crystal, symmetry, case, method, remark, result, experiment
Sn3S3Te2Se, -, sheet, DFT (PBE), doubtful: the gap is so narrow that the bands may be crossed or inverted, calculated bandgap 0.1 eV, -
tetragonal Mn2Sb, P4/nmm, "Sn substituting for Sb, 1 in 8", r2SCAN meta-GGA, not the ground state; doubtful: two programs disagree under PBEsol, lattice parameter c 6.807 Å; lattice volume change on a per-atom basis -0.020 %, -
Tl3AsSe3 (thallium arsenic selenide), R3m, "neutral As on the Tl site, calculated in a cell of 28 atoms", r2SCAN meta-GGA, -, average outward relaxation of the first-neighbor shell around the defect 0.006 Å; displacement d_max of the most displaced host atom 0.353 Å, -
θ-aluminum(III) oxide, -, "(001) slab, 11.0 Å thick film", DFT (PBE), -, mean distance to the closest neighbouring atom 1.778 Å; separation of the film's two opposite outermost atomic planes 9.939 Å; minimum nearest-neighbour distance 1.717 Å, -
elpasolite caesium lithium yttrium chloride, Fm-3m, "Rb substituting for Cs, on 1 of 8 sublattice sites", r²SCAN+SOC, doubtful: it includes the strain energy of another functional's geometry, substitution energy E_sub 0.2 eV, -
Pt2SSe3, Pm, "sheet, 2 layers", r²SCAN+rVV10, doubtful, EA 5.0 eV, -
GaAlAsP, Cm, "(010) slab, 17.7 Å thick film", DFT (PBE), -, calculated direct band gap 1.478 eV, -
mohite (dicopper tin trisulfide), -, "(010) slab, 5.7 Å thick film", DFT (PBE), doubtful: it includes the strain energy of another functional's geometry, surface formation energy 0.4 J/m2, -
NbSn2S4Se2, P3m1, -, PBE+D3(BJ), -, density of states within about 0.4 eV of the Fermi energy 0.255 states/eV per atom, -
strontium lead copper oxide (SrPbCuO3), Imm2, "(100) slab, 3.5 Å thick film", DFT (PBEsol), -, density of states within about 0.2 eV of the Fermi energy 0.204 states/eV per atom, -
SnZrO4, -, sheet, DFT (PBEsol), -, electron band mass 0.36 m_e, -
C40 chromium disilicide, -, -, HSEsol, -, calculated largest Eg near the Fermi energy 1.364 eV; calculated HOMO-LUMO energy gap ΔEHL 1.364 eV, "band gap 0.35 eV (C40, thermal gap, resistivity and Hall effect)"
gold thallium selenide (AuTlSe2), I-4m2, -, PET-MAD-S 1.6 (machine-learned potential), -, cell volume per atom 26 A^3/atom, -
intermetallic Fe3Ni2, R-3m, "(0001) slab, 12.3 Å thick film", DFT (PBE), -, calculated bandgap 0.0 eV, -
ordered WS1.75Se0.25, P3m1, "neutral W monovacancy (site 1 of 4), calculated in a cell of 48 atoms", DFT (PBE), doubtful, net magnetic moment of the simulation cell (spin only) 0.000 μ_B, -
NbC (columbium carbide), F-43m, -, DFT (PBE), -, cell volume per atom 14 A^3/atom, NbC (Fm-3m): volume 11.16 Å³/atom (diffraction)